| formula | symmetry | system | functional | remark | result | experiment |
|---|---|---|---|---|---|---|
| Cr₂(CN₂)₃ | C2/m | - | r2SCAN+rVV10 | - | formation enthalpy -0.3 eV/atom | - |
| ordered Rb₀.₅Li₀.₅F | C2/c | - | r²SCAN | - | computed energy gap 7.3 eV | - |
| GdCo₃Ni₂ | P6/mmm | - | r²SCAN | - | rigidity modulus 27 GPa; Young's modulus E 77 GPa | - |
| NdMo2SiN | Cmcm | - | GGA-PBE | - | D_calc 7.65 g/cc; energy above the convex hull of competing phases 42 meV atom⁻¹; N(EF) 0.40 per eV per atom | - |
| SiOBr₂ | P4̄ | - | r²SCAN | - | mean atomic volume 33 A^3/atom | - |
| Mo₃Ni₃SiP₂ | P6̄2m | - | r²SCAN | - | D_calc 8.35 g/cc; energy above the convex hull of competing phases -11 meV atom⁻¹; cohesive energy of the solid 5.25 eV/atom; N(EF) 0.36 per eV per atom | - |
| Na₂LiDyCl₆ | R3 | - | r2SCAN+rVV10 | - | D_calc 3.00 g/cc; energy above the convex hull of competing phases 13 meV atom⁻¹ | - |
| Y3Au7In2 | I4/mmm | - | r²SCAN | - | mean atomic volume 21 A^3/atom | - |
| MgCrO4 | Cmcm | - | r²SCAN | - | mean atomic volume 12 A^3/atom | volume = 11.78 Å³/atom (diffraction) |
| Cs2AgFeBr6 | Fm-3m | - | r2SCAN+rVV10 | - | net spin moment 0.0 μ_B/atom | - |
| HfMoO4(TeO3) | P-3 | - | r2SCAN+D4 | - | formation enthalpy -2.3 eV/atom | - |
| Ag₂PtCl₆ | Fm3̄m | - | HSE06 | - | computed energy gap 2.7 eV | - |
| C-type AlP3O9 | Cc | - | r2SCAN+rVV10 | without LO-TO splitting | maximum zone-center phonon frequency (no LO-TO splitting) 1358 cm^-1 | - |
| Ba₂EuNbO₆ | C2/m | - | r²SCAN | - | mean atomic volume 15 A^3/atom | - |
| SrRhSi | P4/nmm | NM calculation | r²SCAN | - | formation enthalpy -0.8 eV/atom | - |
| BaSc₂F₈ | Cmmm | - | HSE06 | - | computed smallest direct gap 8.55 eV | - |
| RbHg₄ | Cmmm | - | r²SCAN | - | computed energy gap 0.0 eV | - |
| Eu₂Rh₂Ge | Immm | - | r2SCAN+U | - | total-energy difference between valence configurations (trivalent minus divalent) 0.40 eV per ion; volume reduction of the trivalent state relative to the divalent state 7.7 % | - |
| TlAuS2 | Cmcm | - | r2SCAN+rVV10 | - | mean atomic volume 28 A^3/atom | - |
| Pb2Bi2O4Te | I4/mmm | - | HSE06 | - | computed energy gap 0.6 eV | - |
| HfMnAl | Amm2 | - | r²SCAN | - | highest magnetic moment on any atom 3.19 Bohr magnetons; net magnetization 0.24 T; absolute DOS spin polarization at EF 2 %; E(lowest non-FM order) − E(FM) -17 meV per magnetic atom | - |
| RbBiO₃ | P3 | compare: structure | GGA-PBE | - | DFT-PBE atomic volume 19.63 A^3/atom; PBE formation energy -1.114 eV/atom | - |
| Ca₂OI₂ | R3̄m | - | HSE06 | - | computed smallest direct gap 3.28 eV | - |
| Tl₆ThI₁₀ | C2/m | - | r2SCAN+rVV10 | - | D_calc 5.96 g/cc; cohesive energy of the solid 2.95 eV/atom | - |